{"compound": "Sr5Hf2N6", "space_group": "#12", "method": "r²SCAN", "atomic volume [Å³ per atom]": 19.8}
{"compound": "Co7AuAs16O48", "space_group": "#1", "method": "r2SCAN+U", "atomic volume [Å³ per atom]": 10.2}
{"compound": "KGaSe2", "space_group": "#140", "method": "HSE06", "atomic volume [Å³ per atom]": 26.9}
{"compound": "RbZr2N3", "space_group": "#139", "method": "r2SCANh", "atomic volume [Å³ per atom]": 16.0}
{"compound": "WReAl2B2", "space_group": "#38", "method": "r²SCAN", "atomic volume [Å³ per atom]": 11.3}
{"compound": "Cd3Sc2Ge3O12 garnet", "method": "r²SCAN", "atomic volume [Å³ per atom]": 12.1, "experiment": "volume 12.08 Å³/atom (diffraction)"}
{"compound": "RuO2", "space_group": "#60", "method": "r²SCAN", "atomic volume [Å³ per atom]": 10.3, "experiment": "RuO2 (P42/mnm): volume 10.45 Å³/atom (diffraction)"}
{"compound": "Zr2WC3", "space_group": "#12", "method": "r²SCAN", "atomic volume [Å³ per atom]": 11.9}
{"compound": "σ-Ni2P2O7", "method": "r2SCAN+U", "atomic volume [Å³ per atom]": 10.4, "experiment": "volume 10.42 Å³/atom (diffraction)"}
{"compound": "AgBeGaO3", "space_group": "R3m", "method": "r²SCAN", "atomic volume [Å³ per atom]": 10.2}
{"compound": "La12BiNb3O28", "space_group": "#6", "method": "HSE06", "atomic volume [Å³ per atom]": 15.2}
{"compound": "Bi3Ga4S4", "space_group": "#149", "method": "rev-vdW-DF2", "atomic volume [Å³ per atom]": 28.1}
{"compound": "RbLa4As2Te3", "space_group": "R3m", "method": "r²SCAN", "atomic volume [Å³ per atom]": 34.8}
{"compound": "K4Ta2Se9", "space_group": "#14", "method": "r²SCAN", "atomic volume [Å³ per atom]": 32.8}
{"compound": "LaNi3In2", "space_group": "#191", "method": "r²SCAN", "atomic volume [Å³ per atom]": 18.0}
{"compound": "Hg5Ta2Te2S2", "space_group": "#164", "method": "r²SCAN", "atomic volume [Å³ per atom]": 26.7}
{"compound": "Zn4ReN5", "space_group": "Cc", "method": "HSE06", "atomic volume [Å³ per atom]": 12.4}
{"compound": "Cs2La2S3", "space_group": "P-6m2", "method": "r2SCAN+rVV10", "atomic volume [Å³ per atom]": 36.1}
{"compound": "Ti4NbOs", "space_group": "#12", "method": "r²SCAN", "atomic volume [Å³ per atom]": 16.3}
{"compound": "CrTeO6", "space_group": "#4", "method": "r2SCAN+rVV10", "atomic volume [Å³ per atom]": 12.9}
{"compound": "In2Al2Si11C11O6", "space_group": "P3m1", "method": "r2SCAN+rVV10", "atomic volume [Å³ per atom]": 10.7}
{"compound": "Ag16Cd8RuSi7Se24S8", "space_group": "#8", "method": "HSEsol", "atomic volume [Å³ per atom]": 24.1}
{"compound": "FeTeSe", "space_group": "#19", "method": "r²SCAN", "atomic volume [Å³ per atom]": 22.4}
{"compound": "Cs6Ga13Ge13As8", "space_group": "F-43m", "method": "r²SCAN", "atomic volume [Å³ per atom]": 24.6}
{"compound": "Os3As4S2", "space_group": "#14", "method": "r²SCAN", "atomic volume [Å³ per atom]": 17.0}
{"compound": "HfZrO2S2", "space_group": "Pmma", "method": "HSE06", "atomic volume [Å³ per atom]": 13.5}
{"compound": "Sr2NiBi", "space_group": "Pnma", "method": "GGA-PBEsol", "atomic volume [Å³ per atom]": 29.8}
{"compound": "MoSi2O7", "space_group": "#58", "method": "r2SCAN+U", "atomic volume [Å³ per atom]": 15.7}
{"compound": "KGdZn6Ni12O32", "space_group": "#8", "method": "r2SCAN+U", "atomic volume [Å³ per atom]": 10.2}
{"compound": "CsPrF4", "space_group": "#166", "method": "r2SCAN+rVV10", "atomic volume [Å³ per atom]": 19.9}
{"compound": "In2GaAs3", "space_group": "#119", "method": "r²SCAN", "atomic volume [Å³ per atom]": 26.5}
{"compound": "Nd2CoNiSi2", "space_group": "#115", "method": "r2SCAN+rVV10", "atomic volume [Å³ per atom]": 18.9}